Calculated properties

rock-salt YN / r2SCAN / hydrostatic pressure coefficient of the energy gap: -9.8 meV/GPa / calculated volume deformation potential of the band gap aV: 1.67 eV / calculated derivative of the smallest direct gap with respect to ln V: 2.51 eV / bulk modulus B: 170 GPa
Sr6Se5S in C2/m, No. 12 / HSE06 / calculated minimum direct band gap: 3.60 eV / calculated electronic band gap Eg with SOC included: 2.97 eV / calculated minimum direct band gap with spin-orbit coupling: 3.55 eV
SiO2 in C2221, No. 20 / r2SCAN / electron mass parallel to the a-axis: 0.55 m_e / effective electron mass in the b direction: 0.56 m_e / electron m* (∥ c): 0.56 m_e; vs measured: SiO2 (amorphous): electron mass 0.5 m_e (film, tunnelling effective mass, thermally grown thin oxide, Fowler-Nordheim tunnelling)
LiAg in I41/amd / r2SCAN / ΔEf: -0.15 eV per atom
RbSeH·H2O in Cmc21, No. 36 / HSE06 / calculated minimum direct band gap: 4.09 eV / calculated electronic band gap Eg with SOC included: 4.07 eV
NaHg2UCl6 in Fm-3m / r2SCAN+U / energy above the convex hull: 152 meV atom⁻¹ / D_calc: 4.60 g/cm^3
LiCu2BP2O8(OH)2 in C2/c / r2SCAN+U / magnetization M: 0.11 μB/atom
VLiRb2I6 in C2/m, No. 12 / r2SCAN+U+rVV10 shifted to the HSE06 gap / calculated absorption onset relative to the band gap: 0.21 eV / absorption threshold for vertical transitions at α = 10 μm⁻¹: 2.12 eV / direct optical absorption coefficient α at λ = 589 nm: 9.3 per μm / theoretical maximum power conversion efficiency of a 0.5 μm thick solar cell from direct absorption: 22.0 %
GaCuNiMg in F-43m, No. 216 / r2SCAN / ΔEf: -0.22 eV per atom
54R-ZnS in R3m, No. 160 / r2SCAN / in-plane (ab) hole effective mass: 1.1 m_e / hole effective mass along [001]: 2.2 m_e; vs measured: ZnS (P63mc): hole mass 1.4 m_e (along c, top); ZnS (α, P63mc): hole mass 0.5 m_e (in the basal plane)
V2CsOS2 in P4/mmm, No. 123 / r2SCAN / calculated Eg: 0.00 eV
MnNiGd2Ca2O8 in Cm, No. 8 / r2SCAN+U / effective electron mass in the b direction: 2.8 m_e / electron mass parallel to the a-axis: 3.6 m_e / electron m* (∥ c): 16 m_e
AlY3 in Immm, No. 71 / r2SCAN / ΔEf: -0.22 eV per atom
brownmillerite-type Al2Ca2O5 / r2SCAN / me*: 0.50 m_e
CeLaCs2S4 in P2/m, No. 10 / r2SCAN+rVV10 / effective electron mass at 5° to the a direction: 0.69 m_e / effective mass of electrons in the plane perpendicular to that direction: 0.68 m_e
La2Ge2Te in R-3m, No. 166 / r2SCAN+rVV10 / calculated Eg: 0.00 eV
Zr6CuIn2 in P-62m / r2SCAN / optical reflectivity R at 450 nm: 47 % / optical reflectivity R at 550 nm: 50 % / optical reflectivity R at 633 nm: 56 % / optical reflectivity R at 650 nm: 58 %
FeUAs2 in P4/nmm, No. 129 / r2SCAN / principal EFG component Vzz at the Fe site: 0.13 ×10²¹ V/m² / EFG asymmetry parameter η at the Fe site: 0.00
C4H14Cl2N2 in P21/c, No. 14 / r2SCAN+rVV10 / number of 3p electrons per chlorine atom in filled states: 5.7 / mean energy of the filled chlorine 3p states measured from the valence band edge: -0.48 eV
hollandite Cr4KO8 / r2SCAN+U (remark: metallic, and in good metals electrons carry most of the heat) / ratio of bulk modulus to shear modulus: 2.91 / longitudinal wave speed cL: 7.17 km s⁻¹ / shear wave velocity: 3.48 km s⁻¹ / average speed of sound: 3.91 km s⁻¹ / Debye temperature TD: 527 K / minimum lattice thermal conductivity: 1.6 W/(m K)
ScHfFe2 in Fm-3m / r2SCAN / absorption cross section per particle volume (C_abs/V) for a small sphere immersed in water, 400 to 700 nm: 15 μm²/μm³ / absorption cross section per particle volume (C_abs/V) for a small sphere immersed in water, 700 to 1350 nm: 4.2 μm²/μm³
Zn2Ag4Ba3 in C2/m, No. 12 / r2SCAN / absorption cross section per particle volume (C_abs/V) for a small sphere immersed in water, 400 to 700 nm: 35 μm²/μm³ / absorption cross section per particle volume (C_abs/V) for a small sphere immersed in water, 700 to 1350 nm: 6.9 μm²/μm³
CuAg4Au4 in I4/mmm / r2SCAN / ΔEf: -0.03 eV per atom
ZrTlKTe3 in P21/m, No. 11 / r2SCAN+rVV10 / ⟨q_Bader⟩(K): 0.79 e / ⟨q_Bader⟩(Tl): 0.45 e / ⟨q_Bader⟩(Zr): 1.81 e / ⟨q_Bader⟩(Te): -1.02 e